DFT results

## LaYTl$_{2}$Te$_{2}$S$_{2}$ (P2/m)
DFT (PBEsol) results
remark: doubtful
orientationally averaged electronic relative permittivity ε$_{r}$,∞: 9.116
zero-frequency electronic refractive index (directional average): 3.019

## TiPtAu (I4mm)
rev-vdW-DF2 results
remark: doubtful: it includes the strain energy of another functional's geometry
ΔE$_{f}$: -0.73 eV per atom

## hexagonal TiB$_{2}$
DFT (PBEsol) results
ΔE$_{f}$: -1.13 eV per atom
observed: formation enthalpy = -70 kcal/mol (hexagonal)

## KBaTi$_{2}$O$_{6}$ (Fm-3m)
DFT (LDA) results
magnetization M: 0.00 Bohr magnetons per atom

## Rb$_{2}$PdSe$_{2}$ (Immm)
DFT (PBEsol) results
remark: doubtful: two programs disagree under PBEsol
ΔE$_{f}$: -0.88 eV per atom

## ZrTi3Se8 (Cm)
DFT (PBEsol) results
ΔE$_{f}$: -1.09 eV per atom

## ZrTiOSe (P-6m2)
DFT (PBEsol) results
C33: 271.1 GPa
C44: 80.57 GPa
ν$_{H}$: 0.322
polycrystalline longitudinal sound velocity: 5.941 km/s
transverse acoustic velocity v$_{T}$ in polycrystalline form: 3.043 km/s
Debye temperature from elastic constants: 418.7 K

## MgHg$_{3}$ZnTe$_{5}$ (R3m)
DFT (PBEsol) results
ΔE$_{f}$: -0.32 eV per atom

## TlInCl$_{3}$ (R3), (0001) biaxial strain, ε = +0.75%
DFT (PBEsol) results
atomic volume: 31.1 Å^3/atom

## Pd10ZnIn (C2/m)
HISS results
atomic volume: 15.1 Å^3/atom

## ZrGe (Cmcm), -1.5% biaxial strain in the (001) plane
HSE12 results
atomic volume: 18.2 Å^3/atom

## Pt$_{2}$Si (I4/mmm)
optB88-vdW results
atomic volume: 16.1 Å^3/atom
observed: volume = 15.49 Å³/atom (diffraction)

## HfZrSe$_{3}$Te (P3m1)
rVV10 results
ΔE$_{f}$: -1.16 eV per atom

## MgZn$_{5}$S$_{4}$Se$_{2}$ (P3m1), keeping the CdZn$_{5}$S$_{4}$Se$_{2}$ lattice
DFT (r2SCAN) results
calculated E$_{g}$^dir: 2.143 eV

## Sc$_{2}$FeRuIn$_{2}$ (Amm2), +2.4% [100] uniaxial strain
r2SCAN+rVV10 results
ΔE vs. the undeformed cell: 5.302 meV/atom
axial stress under uniaxial loading (tensile positive): 4.051 GPa

## RuCoNiAl$_{3}$ (P4mm), (001) biaxial strain, ε = +2%
DFT (PBEsol) results
ΔE vs. the undeformed cell: 10.01 meV/atom
⟨σ$_{∥}$⟩ (tension positive): 6.463 GPa

## LaAuIn5 (P4/mmm)
DFT (PBEsol) results
frequency of the lowest Γ-point optical mode (negative values denote imaginary frequencies): 57.95 1/cm
phonon-limited in-plane resistivity ρ$_{ab}$ at 300 K: 17.95 uOhm cm
ρ$_{ph}$(300 K) along c: 29.09 uOhm cm
electron-phonon coupling constant λ: 0.486
electron mean free path λ (300 K): 7.765 nm

## Sc$_{4}$Se$_{3}$STe$_{2}$ (C2)
DFT (PBEsol) results
incompressibility: 47 GPa

## Cd3MgS2Se2 (P3m1)
DFT (PBEsol) results
Debye temperature from elastic constants: 208.1 K

## CaIn2SnO6 (R3)
MACE-MPA-0 (machine-learned potential) results
frequency of the lowest Γ-point optical mode (negative values denote imaginary frequencies): 124.4 1/cm

## TiTeHBr (R3m), keeping the ZrTeHBr lattice
HSE06+D3(BJ) results
calculated energy gap: 1.64 eV

## Gd$_{3}$GaO (Pm-3m)
MACE-MPA-0 (machine-learned potential) results
remark: not the ground state
polycrystalline longitudinal sound velocity: 4.142 km/s
transverse acoustic velocity v$_{T}$ in polycrystalline form: 2.233 km/s
Debye temperature from elastic constants: 264.7 K

## CdPbPAs (R3m)
DFT (r2SCAN) results
remark: without LO-TO splitting
highest optical phonon frequency at Γ: 271 1/cm

## Al4GeO8 (C2/m), +1% uniaxial strain along [100]
rigid-ion Morse (force field) results
atomic volume: 9.6 Å^3/atom

## Ti2GaSb3 (P-4m2)
DFT (PBEsol) results
C33: 206.9 GPa
C44: 72.12 GPa
ν$_{H}$: 0.201
polycrystalline longitudinal sound velocity: 5.221 km/s
transverse acoustic velocity v$_{T}$ in polycrystalline form: 3.194 km/s
Debye temperature from elastic constants: 388.6 K

## GeBi2S4 (R-3m)
rVV10 results
remark: without LO-TO splitting
highest optical phonon frequency at Γ: 258 1/cm

## Co3Al2Ge (Cmmm), on the lattice of Co3Ga2Ge
DFT (PBEsol) results
remark: without LO-TO splitting
highest optical phonon frequency at Γ: 367 1/cm

## HfTiNb$_{2}$Se$_{8}$ (C2/m)
DFT (r2SCAN) results
remark: doubtful: it includes the strain energy of another functional's geometry
ΔE$_{f}$: -1.16 eV per atom

## Cd3MgS3Te (R3m)
DFT (PBEsol) results
remark: without LO-TO splitting
highest optical phonon frequency at Γ: 316 1/cm

## RbAg$_{2}$Cl$_{3}$ (Immm)
GAM results
remark: without LO-TO splitting
highest optical phonon frequency at Γ: 185 1/cm

## NbNi2 (Immm), +2.4% biaxial strain in the (001) plane
DFT (PBEsol) results
frequency of the lowest Γ-point optical mode (negative values denote imaginary frequencies): 155.8 1/cm

## V3N (P6322)
DFT (PBEsol) results
atomic volume: 11.2 Å^3/atom